Computed values

HSE06 gives Ba4Bi2MgN2Sr (Cmmm) a formation energy per atom of -0.84 eV per atom.

PET-MAD-S 1.6 (machine-learned potential) gives InKPo (P21/m) a formation energy per atom of -0.73 eV per atom.

HSE06+D3 gives SbSe2 (C2/m) ((001) in-plane biaxial strain of +1%) a calculated minimum direct band gap of 1.467 eV, a strain energy per atom of 0.956 meV per atom and an avg. in-plane stress (+ = tension) of 0.429 GPa.

r²SCAN predicts that Cd2O6Sn3Zn (P4mm) has a calculated E_g of 1.03 eV.

HSE06 predicts that tricalcium tungstate (P21/c) (+1.5% (100) biaxial strain, out-of-plane dimension fixed) has a calculated E_g of 4.67 eV. Experiment gives unstrained Ca3WO6 (P21/c) a band gap of 3.6 eV (powder, diffuse reflectance).

r²SCAN predicts that As2Ga4NP (R3m) (pressurized to 7.5 GPa) has a relative volume variation of -7.047 %.

sX-LDA gives C2N2Zn (I-42d) (pressurized to 12 GPa) a calculated E_g of 6.03 eV.

OFR2 gives Sr2Pt4AgSb3 (P-4m2) (-4.5% uniaxial strain along [001], other dimensions held) a strain energy per atom of 23.45 meV per atom and a uniaxial tensile stress (negative in compression) of -7.739 GPa.

revPBE0 predicts that InKS2 (Pna21) has a calculated E_g of 3.92 eV.

r²SCAN gives BiCoZr3 (P21/m) a lattice parameter a of 7.620 Å, a unit cell dimension b of 3.991 Å, a lattice parameter c of 7.799 Å, a density ρ of 8.466 g cm⁻³, an avg. NN distance r_NN of 2.624 Å and an angle β between the conventional lattice vectors a and c of 116.4 degrees.

r²SCAN predicts that AlBGa3Sb5 (R3m) has a C33 of 131.2 GPa, a C44 of 33.56 GPa, a Voigt-Reuss-Hill Poisson ratio ν_VRH of 0.242, a Vickers hardness H_V from an empirical formula of 5.534 GPa, a longitudinal acoustic velocity (polycrystalline average) of 4.510 km s⁻¹ and a transverse elastic wave velocity in the polycrystal of 2.631 km s⁻¹.

CHGNet 0.3.0 (machine-learned potential) gives C6Mn23 (Fm-3m) (pressurized to 3 GPa) a volume per atom of 9.6 Å³ per atom. In experiments on C6Mn23 (Fm-3m) at ambient pressure, the volume is 10.25 Å³/atom (298 K, diffraction).

PET-OMat-S (machine-learned potential) gives AgCu8 (P-31m) a volume per atom of 12.5 Å³ per atom.

HSE06+D3 predicts that C10H2F4O2Se (P-1) has an average electron effective mass of 1.04 m_e.

PBEsol+D3 predicts that Ga3Al5PAs7 (R3m) (at 1.5 GPa) has an average electron effective mass of 0.33 m_e.

HSE06 predicts that SrCu4Sn2 (I4/mcm) (-1.2% biaxial strain in the (001) plane) has a calculated E_g of 0.00 eV.

MS1 predicts that Ag2CuF8Sr (I-4) has an average DOS within approximately ±0.4 eV of the Fermi level of 0.286 states/eV per atom, a spin polarization ratio near the Fermi energy of 37.17 % and a highest spin magnetic moment among all atomic sites of 0.720 Bohr magnetons.

r²SCAN predicts that AlHfN6Zr4 (C2/m) has an incompressibility of 162 GPa.

r²SCAN gives Sc8AsP5S2 (Immm) a volume per atom of 18.7 Å³ per atom.

EV93 gives SrPb2Te3 (Immm) (remark: doubtful) a directional harmonic mean hole mass ⟨1/m_h*⟩⁻¹ of 0.199 m_e.

PET-OMat-S (machine-learned potential) gives Cu3Ga2Ni3 (Pmmm) a frequency of the lowest Γ-point optical mode (negative values denote imaginary frequencies) of 129.1 1/cm.

HSE06 predicts that Al2In3PSb4 (C2) ((001) in-plane biaxial strain of +1.5%) has a lattice parameter a of 14.09 Å, a unit cell dimension b of 6.344 Å, a lattice parameter c of 9.821 Å, a density ρ of 4.916 g cm⁻³, an avg. NN distance r_NN of 2.605 Å and a shortest Sb–neighbor distance in the first coordination shell of 2.685 Å.

r²SCAN predicts that Hg4MgSSe4 (R3m) has a formation energy per atom of -0.47 eV per atom.

HSE06 predicts that AsF6Ir (R-3) has a volume per atom of 14.1 Å³ per atom.